First-principles data

1. CuPt-ordered In0.5Ga0.5P: PBE0 calculated band gap Eg 2.26 eV; vs expt.: band gap = 1.85 eV (CuPt-ordered, 298 K, ordered alloy, smallest gap observed)
2. TiHf2O6 [P-3m1]: SCAN calculated band gap Eg 2.24 eV
3. ZrHfSi2O8 [I-4], in the unit cell of HfZrTi2O8: DFT-PBEsol calculated band gap Eg 3.84 eV
4. ZrVMo2Si4 [Pmm2]: DFT-PBEsol calculated band gap Eg 0.00 eV
5. Li2AuBi [F-43m]: AM05 calculated band gap Eg 0.00 eV
6. Zr2LaKO6 [Pmm2], under 6 GPa: DFT-PBEsol calculated band gap Eg 3.17 eV
7. PbCo [Pm-3m]: DFT-PBEsol calculated band gap Eg 0.00 eV
8. Sn2Sb2O5 [P-3m1]: DFT (LDA) calculated band gap Eg 0.00 eV
9. Ru5Nb3MoTi [Pm]: DFT-PBEsol calculated band gap Eg 0.00 eV
10. Ga2In3P4As [R3m], under 4 GPa: PBE+D3 calculated band gap Eg 0.68 eV
11. PbHfO3 [P4mm]: DFT-HSE06 calculated band gap Eg 3.26 eV; vs expt.: PbHfO3 (perovskite, Pbam): band gap = 3.4 eV (optical measurement)
12. La2Li2Si3O10 [I4/mmm]: PBE0 calculated band gap Eg 5.03 eV
13. Sn2GeSi3N8 [Pm], -2% biaxial strain in the (010) plane: PBE0@PBE calculated band gap Eg 4.06 eV
14. PdCoF4 [Cmmm], biaxially strained by +0.5% in the (001) plane: DFT-PBE calculated band gap Eg 0.00 eV
15. Pd3TaTi2Ge3 [Amm2]: DFT (LDA) calculated band gap Eg 0.00 eV
16. Co2GePd2Si5 [P4mm]: DFT-r2SCAN calculated band gap Eg 0.00 eV
17. Bi3SbTe6 [R3m], -1.5% equibiaxial strain in (0001), other strain components zero: HSE03 calculated band gap Eg 0.56 eV
18. NbZrSrKO6 [P4/nmm]: HSE06@PBE calculated band gap Eg 2.99 eV
19. ordered GaTe0.5Se0.5, nanosheet, uniaxial ΔL/L0 = -1% along the in-plane direction orthogonal to a shortest lattice vector: HSE06@PBE calculated band gap Eg 1.89 eV
20. Ti7CrN8 [P-3m1]: DFT-PBE calculated band gap Eg 0.00 eV
21. BiHgO2 [P6_3/mmc], under 1.5 GPa: DFT-PBE calculated band gap Eg 0.00 eV
22. Zr2PbBaO6 [Amm2]: PBE0@PBE calculated band gap Eg 5.78 eV
23. Ga2AlPAs2 [P3m1], -2.4% uniaxial strain along [0001]: DFT-PBE calculated band gap Eg 0.73 eV
24. delafossite RhCuO2 [R-3m], +1.6% [1-100] uniaxial strain: DFT-r2SCAN calculated band gap Eg 0.94 eV; vs expt.: unstrained RhCuO2 (3-layer polytype, R-3m): band gap = 1.9 eV (powder, absorption edge in diffuse reflectance)